Computed values

Within r2SCAN meta-GGA, β-Zn2P2O7 (No. 12) is found to have a density of 4.286 g/cm3, a mean distance to the closest neighbouring atom of 1.615 Å, an a-axis lattice constant of 6.547 Å, a b lattice parameter of 8.267 Å, a length of lattice vector c of 4.508 Å and an interaxial angle β in the conventional cell of 104.6 degrees. In experiments on Zn2P2O7 (α, C2/c), the density is 4.13 g/cm³ (single crystal, X-ray density, X-ray diffraction).

Ni2BC (No. 9) was studied in r2SCAN meta-GGA, where its density equals 7.227 g/cm3, its mean distance to the closest neighbouring atom equals 1.769 Å, its a-axis lattice constant equals 7.736 Å, its b lattice parameter equals 5.583 Å, its length of lattice vector c equals 6.585 Å and its interaxial angle β in the conventional cell equals 115.0 degrees.

Ta2Pt2Se5Te3 (P3m1) was studied in r2SCAN+rVV10 (remark: without LO-TO splitting), where its highest phonon wavenumber at q = 0 (without LO–TO splitting) equals 241 cm^-1.

Within r2SCAN meta-GGA, NiPtBa2S6 (No. 225) (under an applied pressure of 1 GPa) is found to have a volume per atom of 21.1 A^3/atom.

Within GW (G0W0@HSE06), InAlAg2S2Te2 (No. 5) is found to have a theoretical band gap of 1.86 eV.

CdIn2S4 (No. 227) was studied in r2SCAN meta-GGA, where its average electron effective mass equals 0.14 m_e. Experimentally, CdIn2S4 (Fd-3m) has an electron mass of 0.19 m_e (single crystal, density-of-states mass from Seebeck and Hall measurements).

Hf2ZrPbO8 (P-42m) was studied in AM05, where its reciprocal of the direction-averaged inverse hole effective mass equals 1.599 m_e and its median photon energy of the optical transitions equals 7.544 eV.

Cd2GeO4 (No. 55) was studied in PBEsol+D3 (remark: doubtful: it includes the strain energy of another functional's geometry), where its E_form equals -1.46 eV atom⁻¹.

Co5B2 (C2/c) was studied in PBEsol+DMFT, where its largest persistent d-electron local moment in the paramagnet equals 0.514 Bohr magnetons, its largest instantaneous d-shell moment m_inst equals 1.517 Bohr magnetons and its m*/m_band equals 1.802.

CH2ClI (Pna21) was studied in HSE06+D3(BJ), where its theoretical smallest valence-to-conduction band gap at the same k-point equals 4.692 eV and its reciprocal of the direction-averaged inverse hole effective mass equals 2.530 m_e.

NbMn2MgO6 (No. 1) was studied in r2SCAN meta-GGA (remark: doubtful), where its average electron effective mass equals 3.33 m_e.

LiPtLa2Mg4 (No. 38) was studied in r2SCAN+SOC, where its volume per atom equals 24.6 A^3/atom.

CuLa2N3 (No. 71) (+2.4% (100) biaxial strain) was studied in GGA-PBEsol, where its volume per atom equals 15.0 A^3/atom.

Within GGA-PBEsol, GaSc2N3 (Cmcm) (Cmcm order with 44% unlike pairs) is found to have an energy difference ΔE with respect to the Amm2 ordered configuration of -27.03 meV per atom.

CdPbSTe (No. 160) (+3% (0001) biaxial strain) was studied in HSE06 hybrid DFT, where its (0001) out-of-plane strain equals -3.047 %.

In4AlPSb4 (R3m) was studied in rMS-RPBEl, where its DOS near E_F (about ±0.2 eV) equals 0.037 states/eV per atom.